Computed values

compound	symmetry	system	theory	remark	average electron effective mass [m_e]	measured
ordered In0.5Al0.5N	No. 160	under biaxial strain of +1.5% in the (0001) plane	DFT (PBE)	-	0.13	-
GaBP2	P3m1	-	r2SCAN meta-GGA	-	0.32	-
NaCl	-	external pressure of 8 GPa	SCAN	-	0.39	-
B1 AgCl	-	external pressure of 6 GPa	PBE+D3(BJ)	-	0.26	AgCl (Fm-3m) at ambient pressure: electron mass 0.302 m_e
AlScYN3	No. 156	-	DFT (PBEsol)	doubtful: the gap is so narrow that the bands may be inverted	0.27	-
AgNCO	No. 160	-	DFT (PBEsol)	-	0.71	-
antifluorite Rb2Te	Fm-3m	-	WC	-	0.30	-
AlIn2P3	No. 119	-	r2SCAN meta-GGA	-	0.14	-
ordered SrMo0.5W0.5O4	No. 82	-	DFT (PBEsol)	doubtful	3.39	-
rock-salt CaSe	Fm-3m	-	DFT (PBEsol)	-	0.37	-
cubic diamond (C)	-	+2% equibiaxial strain in (001), other strain components zero	DFT (PBE)	-	0.42	unstrained C (diamond, Fd-3m): electron mass 0.386 m_e (single crystal, conductivity, time-resolved cyclotron resonance)
fluorite CdF2	Fm-3m	-	BLYP+D3	-	0.38	electron mass 0.4 m_e
Au2S	No. 224	-	r2SCAN meta-GGA	doubtful	0.26	-
AlN	-	external pressure of 6 GPa	DFT (PBE)	-	0.30	-
ordered AlP0.5As0.5	No. 156	under biaxial strain of -2.4% in the (11-20) plane	r2SCAN meta-GGA	-	0.33	-
3C-SiC	-	-3.6% equibiaxial strain in (001), other strain components zero	PBEsol+D3(BJ)	-	0.27	unstrained SiC (zincblende, F-43m): electron mass 0.31 m_e
ScYP2O8	No. 119	-	DFT-LDA	-	2.75	-
ordered Ga0.5Al0.5Sb	No. 115	under biaxial strain of +1.2% in the (001) plane	rSCAN	-	0.12	-
A-La2O3	-	-1.2% uniaxial deformation along [0001]	LAK	-	1.27	-
cubic SrF2	Fm-3m	at 10 GPa	SCAN	-	0.52	-
chalcopyrite GaAgTe2	-	-	DFT-LDA	doubtful: the gap is so narrow that the bands may be inverted	0.03	-
Ca3NSb	Pm-3m	on the lattice of Ca3NBi	DFT-LDA	-	0.15	-
NaI	No. 225	-	DFT (PBEsol)	-	0.26	-
ZnO	No. 216	ε = +2.4% along [110], all other strain components zero	r2SCAN meta-GGA	-	0.17	unstrained ZnO (wurtzite, P63mc): electron mass 0.27 m_e
ordered Ga0.5Al0.5P	No. 115	-	GLLB-SC	-	0.47	-
GaBPSb	No. 156	-	DFT (PBEsol)	-	0.32	-
CuBr	P63mc	on the lattice of CuCl	PBE+D3(BJ)	-	0.14	unstrained CuBr (phase not stated): electron mass 0.21 m_e (weighted average over directions)
rock-salt NaF	-	external pressure of 1.5 GPa	DFT (PBE)	-	0.56	-
cubic BAs	-	+2.4% equibiaxial strain in (111), other strain components zero	DFT (PBE)	-	0.31	-
zinc-blende ZnS	F-43m	-3% uniaxial strain along [001]	DFT (PBEsol)	-	0.17	unstrained ZnS (zincblende, F-43m): electron mass 0.34 m_e (average mass at zone centre)
rock-salt MgS	-	-	DFT (PBEsol)	-	0.34	-
AlSrGeH	No. 156	under biaxial strain of +1% in the (0001) plane	DFT (PBE)	-	0.22	-